Ti2Mo2Pt (I4/mmm) by rMS-RPBEl → E_form -0.55 eV atom⁻¹
Mg3CdO2S2 (C2), at the lattice parameters of Mg3ZnO2S2 by DSH → calculated min. direct gap 4.116 eV
AgZn2AlSe3S (Cm) by r2SCAN → average nearest-neighbor distance around Se (CN = 4) 2.489 Å, average nearest-neighbor distance around S (CN = 4) 2.376 Å
SbN9 (R-3) by r2SCAN+D3(BJ) → lowest Γ-point phonon frequency excluding acoustic modes (imaginary reported as negative) 63.54 cm-1
Z-phase TaCrN, +1% isotropic strain within the (100) plane by HISS → volume per atom 10.9 A^3/atom
cubic KTO, initialized in the P4mm phase by r2SCAN → bulk modulus 210 GPa [measured: bulk modulus 235 GPa (cubic perovskite, adiabatic)]
ScPtAgIn (F-43m) by PBEsol → density of states within about 0.2 eV of the Fermi energy 0.503 states/eV per atom, mean Fermi speed 5.728 10⁵ m/s, Hill shear modulus 35.03 GPa, polycrystalline Young's modulus (Hill) 96.48 GPa, C11 146.9 GPa, C12 122.7 GPa
LaScNi2Sn2 (P-3m1), +0.75% shear, axes [11-20] and [0001] by HSE06 (remark: without LO-TO splitting) → ω_max(Γ) 234 cm-1
CaMg2Se3 (Immm) by MS-B86bl → calculated min. direct gap 2.695 eV
MgGeSe3 (R-3) by BLYP → density of states within about 0.4 eV of the Fermi energy 0.369 states/eV per atom
MoZnInF6 (P312) by GW (G0W0@r2SCAN) → calculated band gap E_g 4.67 eV
YHf2NbO8 (I-4) by PBEsol → E_form -3.35 eV atom⁻¹
YWN3 (R3c) by r2SCAN → volume per atom 12.2 A^3/atom
La3Fe2Au2 (C2/m) by PET-OMat-S (machine-learned potential) → bulk modulus 66 GPa
MnFe2Pt (R-3m) by PBEsol+DMFT (remark: not the ground state) → max. long-lived d moment (PM state) 3.398 μ_B, largest instantaneous d-shell moment m_inst 3.607 μ_B
W8Hg (I4/mmm), +2.4% axial strain in the [001] direction by r2SCAN → lowest Γ-point phonon frequency excluding acoustic modes (imaginary reported as negative) 58.32 cm-1
InAlP2 (P-4m2), -1.5% isotropic strain within the (100) plane by r2SCAN → lowest Γ-point phonon frequency excluding acoustic modes (imaginary reported as negative) 62.14 cm-1, average ε_∞ 8.291, long-wavelength refractive index n_∞ averaged over polarisation directions 2.880 [measured: InAlP2 (alloy, F-43m): refractive index 2.9251 (film, at 1735.21 nm, spectroscopic ellipsometry at 1.735 µm)]
InGaAl2SbAs3 (Cm) by PET-OMat-S (machine-learned potential) → volume per atom 26.6 A^3/atom
Ga3AsSb2 (P-4m2) by PET-OMAD-S (machine-learned potential) → E_form -0.17 eV atom⁻¹
Ra2YMoO6 (Fm-3m), +1.5% biaxial strain in the (001) plane by PET-MAD-S 1.6 (machine-learned potential) → volume per atom 15.7 A^3/atom
Fe3PbGe2 (P-6m2), at the lattice parameters of Fe3Sn2Pb by MACE-MPA-0 (machine-learned potential) → lowest Γ-point phonon frequency excluding acoustic modes (imaginary reported as negative) 84.44 cm-1
AuMg2AlTe4 (I-42m), 1.5 GPa by HSE06 → calculated band gap E_g 2.20 eV
K2Sn2Se5O (P1) by PBEsol (remark: doubtful: it relaxed to a cell whose proportions differ from the given one's by over 8%) → volume per atom 29.8 A^3/atom
Ta2C (Fd-3m) by PET-MAD-S 1.6 (machine-learned potential) → volume per atom 13.9 A^3/atom [measured: Ta2C (P-3m1): volume 13.77 Å³/atom (293 K, diffraction)]
WSi5C6 (P3m1) by PET-OMAD-S (machine-learned potential) → E_form -0.08 eV atom⁻¹
Ti2Co3Al (Cmmm) by r2SCAN → a 4.147 Å, lattice constant b 12.44 Å, c 2.951 Å, theoretical density 6.531 g/cc, average distance from each atom to its closest neighbor 2.527 Å
Ag2InBO4 (I-4) by r2SCAN → calculated band gap E_g 0.29 eV
BaCuGa (P4/nmm), at the lattice parameters of BaPdGa by PBEsol → average distance from each atom to its closest neighbor 2.794 Å, average of the 4 shortest interatomic distances from the Cu site 2.540 Å
Ru2Ga3 (I4/mmm) by rev-vdW-DF2 (remark: doubtful) → density of states within about 0.2 eV of the Fermi energy 0.426 states/eV per atom
Pb2CdSnTe4 (P4mm), under biaxial strain of -2.4% in the (110) plane, other dimensions fixed by r2SCAN → density of states within about 0.2 eV of the Fermi energy 0.073 states/eV per atom, E(ε) − E(0) 15.34 meV atom⁻¹, avg. in-plane stress (+ = tension) -3.383 GPa
Hf3Rh (Fm-3m), at the lattice parameters of Nb3Rh by r2SCAN → density of states within about 0.2 eV of the Fermi energy 1.026 states/eV per atom, mean Fermi speed 4.488 10⁵ m/s, free-carrier plasma energy averaged over all directions 6.332 eV, orientation-averaged ρλ product 6.531 10⁻¹⁶ Ω m²
RuIr2 (Cmcm), on the lattice of RuCu2 by HSE06 → density of states within about 0.4 eV of the Fermi energy 0.686 states/eV per atom